Calculated properties

When Sr2Si5N8 [Pmn21] is calculated with r²SCAN, the density is 3.90 g/cm³, the energy above competing phases is -48 meV/atom and the cohesive energy is 5.74 eV/atom.
We ran r²SCAN on the cesium platinum hydride Cs$_{4}$PtH$_{4}$ [I4/mmm] and found that its volume is 29.0 Å³ per atom.
We ran PBE on Li2Pd2Sb [R-3m] and found that its volume is 16.1 Å³ per atom.
When PbTl$_{2}$Sc$_{6}$Y$_{3}$C$_{3}$ [C2/m] is calculated with linear response in r2SCAN, the electron-phonon coupling λ in r2SCAN is 0.11.
We ran r²SCAN on LiNaSiS$_{3}$ [Cc] and found that its formation energy is -1.18 eV per atom.
We ran HSE06 on KMnP [P4/nmm] and found that its calculated band gap is 2.05 eV.
We ran r²SCAN on pyrite-type PdAs$_{2}$ and found that its volume is 18.3 Å³ per atom. Experimentally, PdAs2 (Pa-3) has a volume of 17.87 Å³/atom (diffraction).
When L12 Pt$_{3}$Ge [Pm-3m] is calculated with PBEsol, the volume is 15.0 Å³ per atom.